Computed values

formula  symmetry  system  experiment  functional  remark  result
Cu7MnCr8O32  P-1  -  -  r2SCANh  -  magnetic moment 0.21 Bohr magnetons per atom
GdPd2Si2  I4/mmm  -  -  DFT-r2SCAN  -  crystallographic density Dx 8.25 g/cm3; energy relative to the most stable decomposition products -79 meV/atom; atomisation energy per atom 5.27 eV atom⁻¹; DOS at EF 0.43 per eV per atom
Sr3Ge2O7(0 0 1)  I4/mmm  -  -  DFT-r2SCAN  -  surface energy γ 0.66 J/m²
MgZnTeS  P3m1  (10-10) surface  -  r2SCAN+rVV10  -  surface energy γ 0.51 J/m²
CdIn4P4Se  R3m  -  -  G0W0 with spin-orbit coupling  -  calculated band gap 1.26 eV
W7Mo5(2 0 1)  Cmmm  -  -  DFT-r2SCAN  -  surface energy γ 3.33 J/m²
KAg7Al8O16  P1  -  -  r2SCANh  -  calculated band gap 2.36 eV
ScWSi  Pnma  -  -  DFT-r2SCAN  -  heat of formation -0.57 eV atom⁻¹
Ti3N2  R-3c  (11-26) surface  -  DFT-PBEsol  -  surface energy γ 2.61 J/m²
Ti2Ni3Cu3(0 0 1)  Pmm2  slab: large  -  the study of adsorption in BEEF-vdW (on RPBE's structures)  -  BEEF-vdW ensemble uncertainty in the Cl adsorption energy 0.13 eV; standard deviation σ_BEEF of the binding energy of adsorbed OH 0.21 eV; standard deviation of E_ads(Cl) − E_ads(OH) over the BEEF-vdW ensemble 0.16 eV
chalcopyrite MgGeAs2  -  -  -  r2SCAN+rVV10  -  crystallographic density Dx 4.20 g/cm3; energy relative to the most stable decomposition products 13 meV/atom; atomisation energy per atom 3.35 eV atom⁻¹
hexagonal GaTe  P63/mmc  -  GaTe (P63/mmc): smallest direct gap = 1.45 eV (film, optical transmission)  HSE06+D3  -  calculated band gap 0.58 eV
HfTaN2(0 0 1)  P4/mmm  -  -  DFT-r2SCAN  -  surface energy γ 1.53 J/m²
2H-CuAlO2  P63/mmc  -  -  r2SCAN+rVV10  -  shear elastic modulus 89 GPa; E 231 GPa
NiMo17N36  R3m  (0001) surface  -  DFT-r2SCAN  -  surface energy γ 1.90 J/m²
ilmenite-type ZnTiO3  -  -  band gap = 3.06 eV  DD-RSH-CAM with spin-orbit coupling  -  calculated band gap 5.90 eV
Tl4CaCl6  R-3c  -  -  r2SCAN+rVV10  -  heat of formation -1.64 eV atom⁻¹
Nd2SiI2  R-3m  -  -  HSE06+D3  4f moments left out  magnetic moment 0.00 Bohr magnetons per atom
MgHgSe2  P-4m2  (001) surface  -  r2SCAN+rVV10  may be polar  surface energy γ 1.43 J/m²
MgHfN2(1 0 0)  I41/amd  -  -  DFT-r2SCAN  -  surface energy γ 1.39 J/m²
Ta2WRe  Fm-3m  -  -  DFT-r2SCAN  -  heat of formation -0.32 eV atom⁻¹
TaWSi4(1 1 0)  P4/mmm  -  -  DFT-r2SCAN  -  work function φ 4.16 eV
MgHf  P4/nmm  -  -  DFT-r2SCAN  -  V/N 22.5 Å³/atom
P4N3Cl11  R3  -  -  r2SCAN+rVV10  -  magnetic moment 0.00 Bohr magnetons per atom
Fe7Ni(1 1 0)  Im-3m  -  -  BEEF-vdW, on RPBE's structures  -  O adsorption energy (BEEF-vdW) -0.86 eV
K6OTe2  Fm-3m  -  -  r2SCAN+rVV10, with faces that a learned potential relaxed and DFT didn't  -  E_form of a 5 nm particle from MLFF-relaxed slabs not re-relaxed in DFT -1.161 eV atom⁻¹
Th2Au2Cd(2 0 1)  P4/mbm  slab: large  -  DFT-r2SCAN  -  H adsorption energy (r2SCAN) -0.81 eV; r2SCAN-calculated adsorption energy E_ads for CO -2.03 eV; r²SCAN adsorption energy difference ΔE_H − ΔE_CO 1.22 eV
SmTiO3Cl  C2/m  -  -  r2SCAN+rVV10  4f levels left out  calculated band gap 3.78 eV
TbMnO4  I41/amd  -  -  r2SCAN+U  4f moments left out  magnetic moment 0.00 Bohr magnetons per atom
Bi3SbS6  P21/m  -  -  r2SCAN+rVV10  -  incompressibility 35 GPa
MgFeP4O12  C2/c  -  -  r2SCAN+U  -  max. atomic moment 3.46 μ_B; magnetization 0.00 T; energy gain of the FM state over the most stable alternative spin configuration -2 meV per magnetic atom
GdVO4  I41/a  -  GdVO4 (I41/amd): bulk modulus = 114.6 GPa (powder, ultrasonic measurements)  r2SCAN+U  -  incompressibility 151 GPa